Simulation summary

CoNi2Si6 (Immm), +3% (001) biaxial strain by GFN1-xTB (tight binding) → cell volume per atom 14.7 Å3/atom
19H-SiC (P3m1), +3% strain applied along the [0001] axis by MACE-MPA-0 (machine-learned potential) → cell volume per atom 10.8 Å3/atom [measured: unstrained SiC (P3m1): volume 10.34 Å³/atom (diffraction)]